{"formula": "CaCoPd2Ga4", "sg": "R-3m", "xc": "DFT (PBEsol)", "mean atomic volume [Å^3/atom]": 17}
{"formula": "Mn6CN2", "sg": "P-31m", "case": "at 15 GPa", "xc": "DFT (LDA)", "remark": "doubtful: it relaxed to a cell whose proportions differ from the given one's by over 8%", "mean atomic volume [Å^3/atom]": 8}
{"formula": "Ba4Sr3MgGe4", "sg": "Pm", "case": "+2.25% biaxial strain in the (001) plane", "xc": "hybrid DFT (HSE06)", "mean atomic volume [Å^3/atom]": 35}
{"formula": "Zr3IrCoNiAl3", "sg": "P-62c", "xc": "SevenNet-0 (machine-learned potential)", "mean atomic volume [Å^3/atom]": 17}
{"formula": "BiTaO4", "sg": "I41/amd", "xc": "PET-MAD-S 1.6 (machine-learned potential)", "mean atomic volume [Å^3/atom]": 16, "experiment": "BiTaO4 (Pnna): volume 13.72 Å³/atom (diffraction)"}
{"formula": "Ni5Cu7", "sg": "Cmmm", "xc": "DFT (r2SCAN)", "remark": "doubtful", "mean atomic volume [Å^3/atom]": 11}
{"formula": "MgAl2Se2Te2", "sg": "C2", "xc": "SCAN", "mean atomic volume [Å^3/atom]": 29}
{"formula": "LaZnGe", "sg": "P63/mmc", "xc": "hybrid DFT (HSE06)", "mean atomic volume [Å^3/atom]": 23}
{"formula": "Co4AgNi", "sg": "P-6m2", "xc": "hybrid DFT (HSE06)", "mean atomic volume [Å^3/atom]": 13}
{"formula": "InSbS2", "sg": "C2/m", "xc": "DFT (r2SCAN)", "mean atomic volume [Å^3/atom]": 27}
{"formula": "HfScIr2", "sg": "Fm-3m", "xc": "HSE03", "mean atomic volume [Å^3/atom]": 17}
{"formula": "BaSr2Hg4", "sg": "Immm", "xc": "DFT (r2SCAN)", "mean atomic volume [Å^3/atom]": 33}
{"formula": "WS2", "sg": "R-3m", "xc": "rev-vdW-DF2", "mean atomic volume [Å^3/atom]": 18, "experiment": "WS2 (R3m): volume 17.74 Å³/atom (diffraction)"}
{"formula": "Mo2Co3Al", "sg": "Cmmm", "xc": "PET-OMat-S (machine-learned potential)", "mean atomic volume [Å^3/atom]": 13}
{"formula": "WTiSi2C4", "sg": "P3m1", "case": "P3m1 configuration, 30% heteroatomic pairs", "xc": "DFT (r2SCAN)", "mean atomic volume [Å^3/atom]": 12}
{"formula": "MnP-type ZrTe", "sg": "Pnma", "case": "at 1 GPa", "xc": "DFT (PBEsol)", "mean atomic volume [Å^3/atom]": 24, "experiment": "ZrTe (Pnma) at ambient pressure: volume 24.20 Å³/atom (293 K, diffraction)"}